CaHF (calcium fluoride hydride) (P42/mmc) by r²SCAN+rVV10 -> volume 13.1 Å³/atom
AlNiSi (F-43m) by r2SCAN -> resistivity at 300 K of a square wire 8 nm wide in r2SCAN 15.1 μΩ cm
CuLa4Te8 (Pm) by r²SCAN+rVV10 -> formation energy -1.48 eV/atom
spinel cadmium aluminum oxide by r2SCAN -> formation energy -2.69 eV/atom [measured: formation enthalpy = -2.838 eV/atom (298 K, Kubaschewski's thermochemical tables)]
Na3DyCl6 (P21/c) by r²SCAN+rVV10 -> lowest optical vibration 18 cm⁻¹, highest vibration at Γ, with the longitudinal shift 301 cm⁻¹, frequency of Na in step with its own copies 150 cm⁻¹
cubic Laves phase Rh2Y by phonons alone in PBEsol, at 300 K -> mean free path of electrons at 300 K 6.8 nm
K3BeF5 (I4/mcm) by r²SCAN+rVV10 -> static dielectric constant 5.7
BeMo3Hf3As2 (P-62m) by r2SCAN -> spin polarisation of the current, negative for the minority spin 5 %, lowest plasma frequency of any direction 2.09 eV, highest plasma frequency of any direction 2.91 eV, resistivity times mean free path 17.8 10⁻¹⁶ Ω m², resistivity times mean free path, along the best axis 12.0 10⁻¹⁶ Ω m², resistivity times mean free path, along the worst axis 23.6 10⁻¹⁶ Ω m²